compound; symmetry; measured; functional; calculated band gap [eV]
monoclinic Ca3V5O12; C2/c; -; r2SCAN+U; 0.49
rhombohedral MgNi2WO6; R3; -; DFT-HSE06; 3.79
monoclinic CeCrP2N6; C2/c; -; DFT-HSE06; 0.57
Sc3Cu9Ga2; Immm; -; DFT-r2SCAN; 0.00
C6H8BaO10S2; P-1; -; DFT-HSE06; 4.33
V3OF11; P-1; -; DFT-HSE06; 3.54
orthorhombic Rb5OBrCl2; Immm; -; DFT-HSE06; 1.93
spinel MgAl2S4; -; MgAl2S4 (Pnma): band gap 4.14 eV (single crystal, 300 K, optical energy gap); DFT-HSE06; 3.49
monoclinic Na3CrNp2S6; C2/m; -; DFT-HSE06; 0.93
Li8TcO6; R-3; -; DFT-HSE06; 3.51
orthorhombic Na3CaEu2BiSb2; Amm2; -; r2SCAN+rVV10; 0.20
monoclinic Sr2HfS4; P2_1/m; -; DFT-HSE06; 3.37
monoclinic K2UI2Br4; C2/m; -; DFT-HSE06; 2.82
Y2Ag3ScS6; C2/m; -; DFT-HSE06; 2.53
orthorhombic PaNCl; Pmmn; -; DFT-HSE06; 1.35
BaGa12O19; P63mc; -; DFT-HSE06; 4.09
triclinic V5Sb(PO4)6; P1; -; DFT-HSE06; 1.48
spinel Lu2MnSe4; -; -; DFT-HSE06; 2.13
hexagonal BaZn2Ga3; P6/mmm; -; DFT-r2SCAN; 0.00
triclinic AuAsSe; P1; -; DFT-HSE06; 0.00
elpasolite K2LiScF6; Fm-3m; -; DFT-r2SCAN; 7.67
CsPbRhF6; Imma; -; DFT-HSE06; 2.93
hexagonal Li3P; P63/mmc; -; DFT-HSE06; 1.30
C13H11ClN2O2; P-1; -; DFT-HSE06; 2.50